(110) CuZnTe2 surface in I-42d, no. 122 by r2SCAN+rVV10 → surface energy 0.53 J m⁻²
Lu2Ni2Al in Immm, no. 71 by PBEsol+DMFT at 600 K with a fixed double counting, paramagnetic → PM-state E_gap (DMFT) 0.0 eV, DMFT mass enhancement 1.12, Sommerfeld coefficient γ per formula unit from DMFT 7.7 mJ/(mol K²), max. local √⟨m_z²⟩ (DMFT) 1.00 μB, largest persistent on-site moment along one axis in the paramagnetic DMFT solution 0.10 μB
NiSbAs in P213, double counting: fixed, bands: r2scan, kelvin: 600 by r2SCAN+DMFT at 600 K with a fixed double counting, paramagnetic → PM-state E_gap (DMFT) 0.0 eV, DMFT mass enhancement 1.08, Sommerfeld coefficient γ per formula unit from DMFT 2.1 mJ/(mol K²), largest persistent on-site moment along one axis in the paramagnetic DMFT solution 0.00 μB, max. local √⟨m_z²⟩ (DMFT) 1.02 μB
Rb2LiCl3 in Cmcm, no. 63 by r2SCAN+rVV10 → incompressibility 23 GPa
Mo2O5 in I-4, no. 82 by r2SCAN+U → formation energy -1.91 eV/atom
(11-20) LiSr3RuO6 surface in R-3c, no. 167 by r2SCAN → surface energy 1.09 J m⁻²
(10-10) NiAs-type CoAs surface by r2SCAN+rVV10 → surface energy 1.52 J m⁻²
(010) CuSeO3 surface in P-1, no. 2 by r2SCAN → surface energy 0.14 J m⁻²
Ca2CoIrO6 in P21/c by HSE06 → modulus of elasticity (HSE06) 166 GPa, shear modulus G 63 GPa, volumetric elastic modulus 149 GPa, minimum shear modulus 50.7 GPa, AU 0.217
Cu2SiTe3 in Cc, no. 9 by AMSET (on r2SCAN's bands) → μe in the photovoltaic cell 600.8 cm²/Vs, μh in the photovoltaic cell 1088.2 cm²/Vs
Mn3SnN antiperovskite by r2SCAN (remark: the magnetic order is undecided) → site magnetic moment (max.) 3.17 μB, net magnetization 0.00 T, abs((N_↑ − N_↓)/(N_↑ + N_↓)) at EF 0.00 %, ferromagnetic stabilization energy relative to the lowest competing magnetic order -195 meV per magnetic atom [experiment: ordered moment = 2.5 μB (powder, for Mn, 250 K, neutron diffraction), saturation moment per atom = 0.396 μB (perovskite, ferromagnetic, per Mn atom)]
YSb3S6 in P21/m by HSE06 → theoretical minimum direct band gap 1.56 eV
211 MAX phase V2AlC by anisotropic Eliashberg theory in r2SCAN → anisotropic Eliashberg Tc (r2SCAN) 0.2 K
ScTi4N5 in Immm by r2SCAN → shear modulus G 194 GPa, Young's modulus of elasticity 472 GPa
K2Fe5Se5 in I4/m by r2SCAN → density 4.58 g cm⁻³, ΔE vs. competing phases 45 meV atom⁻¹, E_coh per atom 3.80 eV/atom
(10-11) TiMn2 Laves phase surface by r2SCAN → surface energy 2.44 J m⁻²
CuGa3P2Se2 in P-4m2, no. 115 by HSE06 → theoretical minimum direct band gap 1.57 eV
Bi2Sn3Te6 in R-3m by r2SCAN+rVV10 → incompressibility 36 GPa
ZnCoF6 in R-3, no. 148 by r2SCAN → shear modulus G 32 GPa, Young's modulus of elasticity 70 GPa
MnCoGa in P3m1 by r2SCAN → formation energy -0.19 eV/atom
KO3 in I4/mcm, no. 140 by HSE06 → theoretical band gap 3.36 eV
Zr4IrGa in I422 by r2SCAN → density 8.65 g cm⁻³, ΔE vs. competing phases 53 meV atom⁻¹, E_coh per atom 6.05 eV/atom, density of states at the Fermi energy 0.72 per eV per atom
KSbS2 in C2/c, no. 15 by r2SCAN+rVV10 → incompressibility 21 GPa
SrCa2O3 in Immm by HSE06 → theoretical minimum direct band gap 5.16 eV